At the PBE level, SnPbHf2O6 [Amm2] (remark: doubtful: it includes the strain energy of another functional's geometry) shows a heat of formation of -2.47 eV atom⁻¹.

According to PET-OMat-S (machine-learned potential), SnGe2Si3N8 [Pm] (remark: without LO-TO splitting) has a highest Γ-point phonon frequency of 971 cm^-1.

According to PET-OMAD-S (machine-learned potential), PdAuPb8 [C222] has a heat of formation of -0.07 eV atom⁻¹.

At the r2SCAN+rVV10 level, trigonal sodium tetrasulfide [P-3m1] shows a density of electronic states g(E) within roughly 0.2 eV on either side of the Fermi level of 0.777 states/eV per atom and an average band velocity magnitude at E_F of 3.627 10⁵ m/s.

According to PBE, trigonal ordered CdS0.5Se0.5 [P3m1] (under biaxial strain of +1.5% in the (11-20) plane) has a ΔE vs. the undeformed cell of 2.886 meV/atom and a mean biaxial stress (tension positive) of 1.097 GPa.

According to rVV10, cubic SnZrSr2O6 [Fm-3m] (remark: doubtful) has a direction-averaged hole mass m_h (harmonic mean) of 1.208 m₀.

At the PBEsol level, γ-silicon nitride (under biaxial strain of +2.4% in the (001) plane, other dimensions fixed) shows a mean nearest-neighbor separation of 1.832 angstrom, a distance from nitrogen to the closest atom in its first coordination shell of 1.809 angstrom and a d_max from N to its first coordination shell of 1.920 angstrom.

According to MACE-MPA-0 (machine-learned potential), HfSnO4 [P21212] has a cell volume per atom of 12.4 Å³ per atom.

At the PET-OMAD-S+D3(BJ) (machine-learned potential) level, orthorhombic AlGa2As3 [Imm2] (under biaxial strain of -1% in the (001) plane) shows a ΔE vs. the undeformed cell of 1.384 meV/atom and a mean biaxial stress (tension positive) of -1.016 GPa.

As measured, PtO (phase not stated) has a band gap of 1.3 eV (anodic passive film on the metal). According to AM05, tetragonal platinum monoxide (at the lattice parameters of PdO) has a computed bandgap of 0.00 eV.

Measurements on SnSe (orthorhombic, Pnma) find a density of 6.18 g/cm³. At the PBE level, hexagonal tin(II) selenide [P6_3/mmc] shows a crystallographic density D_x of 5.795 g cm⁻³, a mean nearest-neighbor separation of 3.054 angstrom, a unit-cell edge length a of 4.176 angstrom, a lattice parameter c of 7.500 angstrom and an average distance from the Sn site to its 6 nearest neighbors of 3.054 angstrom.

Experimentally, In2O3 (cubic bixbyite, Ia-3) has a band gap of 2.7 eV (single crystal, photoemission). According to PBEsol, corundum-type indium sesquioxide has a computed E_g (direct) of 1.204 eV.

According to Buckingham (force field), trigonal titania [P3_221] (under biaxial strain of +1.6% in the (0001) plane) has a ΔE vs. the undeformed cell of 1.242 meV/atom and a mean biaxial stress (tension positive) of 0.583 GPa.

According to r2SCAN, Ag3Sn4 [I4/mmm] has a computed bandgap of 0.00 eV.

At the PBEsol level, NbAlAs2 [P3m1] (at 12 GPa) shows a cell volume per atom of 17.5 Å³ per atom.

At the PBE level, orthorhombic MnTa [Cmmm] shows a computed bandgap of 0.00 eV.

According to PBE, orthorhombic IrRu3O8 [Cmmm] (under biaxial strain of -2% in the (010) plane) has a cell volume per atom of 10.4 Å³ per atom.

At the PBEsol level, SiSn [R3m] (+5.4% shear strain between [1-100] and [11-20]) shows a mean nearest-neighbor separation of 2.515 angstrom, a distance from silicon to the closest atom in its first coordination shell of 2.349 angstrom and a d_max from Si to its first coordination shell of 2.609 angstrom.

At the PBE level, Ga3As2Bi [I-4m2] (on the lattice of Ga3P2Bi) shows a K_0 of 73 GPa.

At the PBEsol level, L21 SnNi2Cu shows a density of electronic states g(E) within roughly 0.2 eV on either side of the Fermi level of 0.534 states/eV per atom and an average band velocity magnitude at E_F of 6.303 10⁵ m/s.

At the PBE level, hexagonal Sn2Mo [P6_222] (remark: doubtful: it includes the strain energy of another functional's geometry) shows a heat of formation of 0.29 eV atom⁻¹.

Measurements on NbN (Fm-3m) at ambient pressure find a volume of 10.57 Å³/atom (diffraction). At the PBE level, cubic niobium mononitride (P = 3 GPa) shows a cell volume per atom of 10.9 Å³ per atom.

According to PET-OMat-S (machine-learned potential), tetragonal Ca3BN3 [P4/mmm] (uniaxial [100] strain of +1.5%) has a ΔE vs. the undeformed cell of 1.375 meV/atom and an axial stress under uniaxial loading (tensile positive) of 2.038 GPa.

At the PBE level, monoclinic Co4Mn3WP4 [Pm] (under biaxial strain of +1.5% in the (100) plane) shows a cell volume per atom of 11.8 Å³ per atom.